DFT results

- In2V2O7 (space group C2/m), Pb substituting for In, 25% Pb: B1WC (remark: doubtful) theoretical largest Eg near the Fermi energy 0.806 eV
- Ga7As2Sb5 (space group I-4m2, no. 119), Sb-site Ge (Ge_Sb) (site 3 of 3), 1 in 10: r2SCAN theoretical largest Eg near the Fermi energy 0.364 eV, theoretical occupied-unoccupied gap 0.000 eV
- K2Mg3SiP4 (space group C2), Sb substituting for Mg (site 1 of 3), 1 in 9: HSE06 theoretical largest Eg near the Fermi energy 0.489 eV, theoretical occupied-unoccupied gap 0.000 eV
- BaSr7Ti8O24 (space group Pm-3m), La substituting for Sr (site 3 of 3), 1 in 7: TPSS theoretical largest Eg near the Fermi energy 2.133 eV, theoretical occupied-unoccupied gap 0.000 eV
- Cs2Zn3S4 (space group Ibam, no. 72), neutral Cs vacancy (V_Cs), 36-atom cell: HSE06 theoretical largest Eg near the Fermi energy 3.979 eV, theoretical occupied-unoccupied gap 0.000 eV
- MgHg2Zn5S8 (space group P3m1, no. 156): HSE06 theoretical largest Eg near the Fermi energy 1.712 eV, theoretical occupied-unoccupied gap 1.712 eV
- Cs2AgCuBr6 (space group I4/mmm, no. 139), Cs-site Ba (Ba_Cs), 25% Ba: HSE06 (remark: doubtful) theoretical largest Eg near the Fermi energy 2.293 eV, net spin magnetisation per cell 0.499 μB, maximum local spin moment 0.053 μB
- Cu2ZnI4 (space group I-42m, no. 121), Cu-site Cd (Cd_Cu), 1 in 10: DD-RSH-CAM theoretical largest Eg near the Fermi energy 2.259 eV, theoretical occupied-unoccupied gap 1.227 eV, net spin magnetisation per cell 1 μB, maximum local spin moment 0.385 μB [measured: Cu2ZnI4 (I-42m): band gap 3.1 eV (film, optical absorption)]